First-principles data

HSE06@PBE run on GeBi2S2Te2, freestanding sheet finished: calculated band gap = 0.58 eV
r2SCAN+rVV10 run on Mo2SSe3 [P3m1] finished: calculated band gap = 0.75 eV
PBE run on zinc blende indium monophosphide, (001)-plane biaxial strain: -0.5% finished: calculated band gap = 0.44 eV; vs measured: unstrained InP (zincblende, F-43m): band gap = 1.34 eV (298 K, direct)
rVV10 run on sodium bismuth disulfide (NaBiS2) [I41/amd], (001)-plane biaxial strain: +3% finished: calculated band gap = 0.85 eV; vs measured: NaBiS2 (alloy, Fm-3m): band gap = 1.4 eV (nanostructure, optical absorption)
RPBE run on ordered Cd0.5Hg0.5Se [P3m1], +1% biaxial strain parallel to (0001), zero out-of-plane strain finished: calculated band gap = 0.00 eV
HSE06@PBE run on ordered GaTe0.5Se0.5 [P3m1], P3m1 ordering, 33% unlike pairs finished: calculated band gap = 0.55 eV; vs measured: GaTe0.5Se0.5 (alloy, monoclinic, C2/m): band gap = 1.8 eV (nanostructure, photoluminescence)
r2SCAN run on Ca2SnZrO6 [Fm-3m], at the lattice parameters of Pb2SnZrO6 finished: calculated band gap = 4.24 eV
PBE run on MgLaScO4 [I4mm] finished: calculated band gap = 2.83 eV